Simulation summary

## Cd2SSe in P3m1
MACE-MPA-0 (machine-learned potential) results
average volume per atom: 28.2 Å³ per atom

## rhombohedral sodium hexafluoroarsenate in R-3
HSE06@PBE results
computed max. energy gap near E_F: 7.741 eV
computed occupied-unoccupied gap: 7.741 eV

## tetragonal WSi2 in I4/mmm, (110) surface, 9.0 Å film
DFT-LDA results
surface formation energy: 2.58 J/m^2

## LiMnVO4 in Cmcm, N substituting for O (4-fold site), 4.17% N
r²SCAN results
remark: not the ground state
cell parameter a: 5.730 angstrom
lattice constant b: 8.563 angstrom
c lattice constant: 6.298 angstrom
mean distance between the dopant and the closest atom: 1.785 angstrom
ΔV/V (per-atom volumes): -1.035 %

## InGaN2 in R3m, (11-20) surface plane, d_slab = 10.2 Å
HSE06@PBE results
computed E_g (direct): 1.440 eV
measured: In0.5Ga0.5N (alloy, wurtzite, P63mc): band gap = 1.75 eV (film, 295 K, optical absorption)

## HfSe3 (hafnium triselenide), two-dimensional structure
r²SCAN results
ionization potential (IP): 5.59 eV

## Mg2SnSiN4 in I-4, (100) surface plane, d_slab = 4.7 Å
GGA-PBE results
average nearest-neighbour interatomic distance: 1.904 angstrom
film thickness (nucleus to nucleus): 2.549 angstrom
minimum nearest-neighbour distance: 1.752 angstrom

## PbCdSSe in R3m, (11-20) surface plane, d_slab = 8.3 Å
HSE06@PBE results
ionization potential (IP): 5.45 eV

## CdZnSe2 in Cm, (010) surface plane, d_slab = 4.1 Å
GLLB-SC results
computed E_g (direct): 4.208 eV
measured: bulk CdZnSe2 (alloy, F-43m): band gap = 2.1 eV (experimental value quoted from Adachi's 2009 compilation)

## LiFeP in P4/nmm, (100) surface, 3.7 Å film
GGA-PBEsol results
work function Φ: 4.05 eV

## 3R-molybdenum diselenide in R3m, two-dimensional structure, 1L
r²SCAN+rVV10 results
remark: doubtful: it includes the strain energy of another functional's geometry
ΔE_f: -0.68 eV atom⁻¹

## Sc3InGa2N6 in P3m1, neutral Sc_In, 48-site supercell
r²SCAN results
mean outward relaxation of the nearest neighbours around the defect: -0.033 angstrom
maximum host-atom displacement Δr_max: 0.051 angstrom

## Sr2HfSnO6 in I4/m
MACE-MPA-0 (machine-learned potential) results
average volume per atom: 13.8 Å³ per atom

## 2H-SnS2 in P-3m1, Sb substituting for Sn, under -2.4% of biaxial strain in the (0001) plane, 1 in 9
PBE+D3(BJ) results
remark: doubtful
M_tot per cell: 0.480 μ_B
largest on-site spin moment: 0.067 μ_B

## beta-Ge3N4 in P63/m, (0001) surface, 4.7 Å film
r²SCAN results
remark: doubtful: it includes the strain energy of another functional's geometry
surface formation energy: 2.35 J/m^2

## zinc-blende BP in F-43m, (110) surface, 16.0 Å film
r²SCAN+D3(BJ) results
electron affinity: 5.05 eV